Task: estimate the rev-vdW-DF2 result for TlSbO2 [C2/c, monoclinic].
Answer: V/N 20.9 Å³ per atom

Task: estimate the r2SCAN+rVV10 result for Th2CN [R-3m].
Answer: V/N 18.3 Å³ per atom

Task: estimate the r2SCAN result for YSc3O6 [Ibca, orthorhombic].
Answer: V/N 12.6 Å³ per atom

Task: estimate the r2SCAN+rVV10 result for Ba3CdGa [Cmcm, orthorhombic].
Answer: V/N 42.6 Å³ per atom

Task: estimate the r2SCAN result for Cs2Te4O9 [I-42d, tetragonal].
Answer: V/N 20.0 Å³ per atom

Task: estimate the r2SCAN+U result for GdTiO3Cl [C2/m, monoclinic].
Answer: V/N 15.3 Å³ per atom

Task: estimate the r2SCAN+rVV10 result for P4S6 [P2_1/m, monoclinic].
Answer: V/N 23.4 Å³ per atom

Task: estimate the r2SCAN+U result for corkite (PbFe3(PO4)(SO4)(OH)6).
Answer: V/N 10.0 Å³ per atom
In experiments on it, the volume is 9.90 Å³/atom (diffraction).

Task: estimate the PBEsol result for Nb2CH2 [P-3m1, trigonal].
Answer: V/N 9.1 Å³ per atom

Q: What does r2SCAN give for Y4CS3 [I4/mmm, tetragonal]?
A: The V/N is 20.2 Å³ per atom.

Q: What does r2SCAN give for ordered ZnTe0.875S0.125 [F-43m, cubic]?
A: The V/N is 27.4 Å³ per atom.

Task: estimate the r2SCAN result for GaTi6N4 [Cmcm, orthorhombic].
Answer: V/N 11.3 Å³ per atom

Task: estimate the r2SCAN result for LiWO2(PO4) [Pna2_1, orthorhombic].
Answer: V/N 10.7 Å³ per atom

Task: estimate the r2SCAN result for Sr6La2Bi3Sb3 [C2, monoclinic].
Answer: V/N 36.0 Å³ per atom

Q: What does r2SCAN give for Ag2In2GeS6 [Cc, monoclinic]?
A: The V/N is 23.6 Å³ per atom.

Q: What does r2SCAN give for ThGe3 [Pm-3m]?
A: The V/N is 21.1 Å³ per atom.